Task: estimate the GGA-PBEsol result for FeB (iron monoboride) (#63).
Answer: cell length a 2.839 Å, b-axis lattice constant 7.397 Å and c 2.952 Å
In the lab, it shows a = 2.951, b = 7.564, c = 2.953 Å (powder, X-ray diffraction, on the paper's own axes).

Q: What does GGA-PBEsol give for a (11-20)-oriented surface of ordered CdSe₀.₅Te₀.₅ (#156) (film 6.7 angstroms in thickness)?
A: The average nearest-neighbor distance is 2.635 Å, the film thickness measured between the outermost atomic centers is 4.994 Å and the shortest interatomic distance d_min is 2.564 Å.

Task: estimate the PBE+D3(BJ) result for a sheet of BiSbSeTe2 (R3m) (1 layer).
Answer: average nearest-neighbor distance 3.010 Å, vertical height h between the lowest and highest atoms 7.183 Å and cell length a 4.218 Å

Task: estimate the GGA-PBE result for RuPdSi₄ (#166).
Answer: cell length a 4.029 Å and c 20.09 Å

Q: What does r²SCAN give for a (0 1 0)-oriented surface of TiIrSi₂ (#26) (film 14.0 angstroms in thickness)?
A: The average DOS within approximately ±0.2 eV of the Fermi level is 0.568 states/eV per atom.

Task: estimate the PW91 result for a (0 0 1)-oriented surface of arsenopyrite (iron arsenic sulfide) (film 10.5 angstroms in thickness) (remark: doubtful: it includes the strain energy of another functional's geometry).
Answer: surface energy 1.32 J m⁻²

Task: estimate the GGA-PBE result for ZrMoTi6S16 (Immm).
Answer: theoretical density 3.404 g/cm3, average nearest-neighbor distance 2.381 Å, cell length a 8.378 Å, b-axis lattice constant 8.418 Å, c 13.66 Å and Zr–neighbour distance averaged over the 6 closest atoms 2.524 Å

Task: estimate the AM05 result for rock-salt hafnium nitride.
Answer: average DOS within approximately ±0.4 eV of the Fermi level 0.276 states/eV per atom

Task: estimate the PET-OMat-S (machine-learned potential) result for a (1 1 0)-oriented surface of HfTiGe₂Si₂ (#22) (film 6.5 angstroms in thickness).
Answer: surface energy 1.42 J m⁻²

Task: estimate the GGA-PBE result for ReP₃ (#62).
Answer: formation energy from the elements -0.35 eV per atom

Task: estimate the PBE0@PBE result for Mg₄Cd₄S₄TeSe₃ (#44).
Answer: calculated electronic band gap 2.83 eV

Q: What does HSE give for a (0 0 1)-oriented surface of B1 potassium hydride (film 22.4 angstroms in thickness) (remark: doubtful: the cell, or its vacuum, may be too small for this result)?
A: The electron affinity (EA) is 0.77 eV.

Q: What does r²SCAN give for a (11-20)-oriented surface of AlB2-type hafnium diboride (film 4.7 angstroms in thickness)?
A: The WF is 4.26 eV.
As measured, HfB2 (P6/mmm) has a work function of 3.5 eV (thermionic emission).

Q: What does HSE06@PBE give for langasite-type Ba₃Zn₃P₂TeO₁₄?
A: The calculated electronic band gap is 4.68 eV.

Task: estimate the PBE+D4 result for a sheet of Tl2O (R-3m) (1 layer).
Answer: ionization energy 4.72 eV

Q: What does PBE+D3 give for a sheet of AgGaBr4 (C2/m) (2 layers)?
A: The average electron effective mass is 0.50 m₀.

Q: What does GGA-PBEsol give for the (10-10) surface of HfMoP (P-62m) (5.9 Å film)?
A: The average nearest-neighbor distance is 2.533 Å, the film thickness measured between the outermost atomic centers is 4.432 Å and the shortest interatomic distance d_min is 2.398 Å.

Task: estimate the GGA-PBE result for a (11-20)-oriented surface of ordered GaP₀.₂₅As₀.₇₅ (#160) (film 8.0 angstroms in thickness).
Answer: electron affinity (EA) 3.93 eV

Task: estimate the GGA-PBEsol result for a (1 1 0)-oriented surface of MgLiBi (#216) (film 11.4 angstroms in thickness) (remark: doubtful).
Answer: average DOS within approximately ±0.2 eV of the Fermi level 0.119 states/eV per atom

Q: What does GGA-PBE give for ordered CdS₀.₈Se₀.₂ (#44)?
A: The formation energy from the elements is -0.67 eV per atom.

Task: estimate the GGA-PBEsol result for the (110) surface of Pt (Fm-3m) (15.2 Å film).
Answer: WF 5.43 eV
Experimentally, it has a work function of 5.4 eV ((110) face).

Task: estimate the GGA-PBEsol result for a (110)-oriented slab of AgCl (silver chloride) (with a thickness of about 10 Å).
Answer: ionization energy 5.46 eV

Q: What does DFT-LDA give for P_Se (site 2 of 3) in ordered GaSe₀.₇₅S₀.₂₅ (#156) (1 out of 12) (remark: doubtful)?
A: The net μ_spin per cell is 0.000 Bohr magnetons and the maximum local spin moment is 0.000 Bohr magnetons.

Task: estimate the GLLB-SC result for a sheet of BiSbSe2Te (R3m) (2 layers).
Answer: calculated electronic band gap 0.71 eV
Experimentally, bulk BiSbSe2Te (phase not stated) has a band gap of 0.3 eV (single crystal, approximate, bulk gap of topological insulator).

Task: estimate the GGA-PBE result for Zn_Al in B2 iron monoaluminide (1 out of 16).
Answer: cell length a 2.886 Å, mean dopant–neighbour distance over the 8 closest atoms 2.464 Å and relative change in volume per atom 0.353 %

Task: estimate the HSE06@PBE result for BaNa2S2 (P-3m1).
Answer: calculated minimum direct band gap 3.949 eV

Q: What does PET-OMat-S (machine-learned potential) give for Sb substituting for Ge (site 2 of 2) in Pt2Ge (P31m) (1 in 9)?
A: The substitutional energy is 0.71 eV.

Q: What does GGA-PBEsol give for the (001) surface of TaAs2 (C2/m) (13.5 Å film)?
A: The WF is 5.03 eV.

Task: estimate the GGA-PBE result for a (11-20)-oriented surface of ordered Sc₀.₅Al₀.₅N (#160) (film 8.2 angstroms in thickness).
Answer: surface energy 1.39 J m⁻²

Q: What does PBE+D3(BJ) give for Te_Se (next to 3 Mo) in TaMoS₂Se₂ (#156) (1 out of 8)?
A: The substitutional energy is 0.58 eV.

Q: What does GGA-PBEsol give for the (11-20) surface of In4NP3 (R3m) (6.1 Å film)?
A: The electron affinity (EA) is 4.39 eV.

Task: estimate the PET-OMAD-S+D3(BJ) (machine-learned potential) result for Sc₂InAlN₄ (#156).
Answer: Hill-averaged shear modulus G_H 41.83 GPa, Young's modulus E in the Hill approximation 114.7 GPa, elastic constant C11 233.2 GPa, elastic constant C12 126.4 GPa, elastic constant C13 131.3 GPa and elastic constant C33 143.8 GPa